{"formula": "2H-ZnS", "case": "P-for-S substitution, P doping level: 12.5%", "xc": "DFT (PBE)", "remark": "doubtful", "net spin moment of the cell [μB]": 0.092, "largest spin moment on one atom [μB]": 0.020}
{"formula": "zinc-blende InSb(110)", "case": "9.4-Å-thick slab", "xc": "DFT (PBE)", "ionization energy [eV]": 4.58, "measured": "ionisation energy = 4.77 eV (single crystal, (110) face, photoelectric threshold)"}
{"formula": "In5Ga2N7", "sg": "R3m, #160", "xc": "PW91", "remark": "doubtful: it includes the strain energy of another functional's geometry", "formation energy [eV/atom]": -0.13}
{"formula": "Bi2O2IBr", "sg": "Pmn2_1, #31", "xc": "HSE06@PBE", "computed band gap [eV]": 2.86, "measured": "Bi2O2IBr (alloy, P4/nmm): band gap = 1.81 eV (diffuse-reflectance absorption edge)"}